{"formula": "CrMoO6", "sg": "P4/n, No. 85", "xc": "PET-MAD-S 1.6 (machine-learned potential)", "Γ-point frequency of the computational cell's topmost phonon branch [cm^-1]": 1016}
{"formula": "Mn2Pd3Sn", "sg": "P-3m1, No. 164", "xc": "DFT (PBE)", "magnetic moment [μ_B/atom]": 1.4}
{"formula": "GaAlB2N4", "sg": "P3m1, No. 156", "case": "at a pressure of 8 GPa", "xc": "PBE+D3(BJ)", "mean atomic volume [Å³/atom]": 9}
{"formula": "Ti8Al2C3N3", "sg": "P3m1, No. 156", "xc": "GFN1-xTB (tight binding)", "mean atomic volume [Å³/atom]": 11}
{"formula": "B2 VRu", "xc": "DFT (PBE)", "mean atomic volume [Å³/atom]": 14, "experiment": "volume 13.50 Å³/atom (diffraction)"}
{"formula": "CaLu2ZrCu4", "sg": "R-3m", "case": "+1.5% uniaxial strain along [0001], other dimensions held", "xc": "DFT (PBE)", "mean nearest-neighbour distance [angstrom]": 2.843, "minimum first-shell coordination distance d_min of Zr [angstrom]": 2.786, "maximum distance from Zr to its first-shell neighbors [angstrom]": 2.882}
{"formula": "Ba2LaCu2TaO8", "sg": "P4/mmm", "xc": "DFT (PBEsol)", "formation energy per atom [eV atom⁻¹]": -2.5}
{"formula": "ordered Ga0.5Al0.5Sb", "sg": "R3m, No. 160", "case": "+2.25% [1-100]/[11-20] shear strain", "xc": "DFT (PBEsol)", "mean nearest-neighbour distance [angstrom]": 2.647, "minimum first-shell coordination distance d_min of Sb [angstrom]": 2.645, "maximum distance from Sb to its first-shell neighbors [angstrom]": 2.668}
{"formula": "ordered Hf0.5Ti0.5C", "sg": "R-3m, No. 166", "case": "-2.25% equibiaxial strain in (0001)", "xc": "LAK", "density of states within about 0.2 eV of the Fermi energy [states/eV per atom]": 0.117}
{"formula": "MgHfOs2C4", "sg": "P4mm, No. 99", "xc": "PET-OMat-S (machine-learned potential)", "bulk modulus B0 [GPa]": 212}
{"formula": "K6InAuS4", "sg": "R-3, No. 148", "xc": "DFT (PBE)", "electron effective mass [m_0]": 1.58}
{"formula": "Ni2SeTe", "case": "sheet, -1.2% uniaxial strain along a shortest lattice vector", "xc": "PET-OMAD-S (machine-learned potential)", "E(ε) − E(0) [meV per atom]": 0.315, "in-plane uniaxial stress (+ tensile, − compressive) [N/m]": -0.305}
{"formula": "TaNbAsP", "sg": "Pc", "case": "+0.8% biaxial strain in the (010) plane", "xc": "MACE-MPA-0 (machine-learned potential)", "mean atomic volume [Å³/atom]": 17}
{"formula": "K3GaSe3", "sg": "P21/c, No. 14", "case": "-4.5% equibiaxial strain in (010)", "xc": "MACE-MPA-0+D3(BJ) (machine-learned potential)", "E(ε) − E(0) [meV per atom]": 19.65, "average in-plane stress (tensile positive) [GPa]": -2.280}
{"formula": "SnSeTe", "sg": "P3m1", "xc": "DFT (PBE)", "remark": "doubtful: it includes the strain energy of another functional's geometry", "formation energy per atom [eV atom⁻¹]": -0.2}
{"formula": "MoSeTe", "case": "two-dimensional structure", "xc": "DFT (PBEsol)", "remark": "doubtful", "ionisation energy [eV]": 5.5}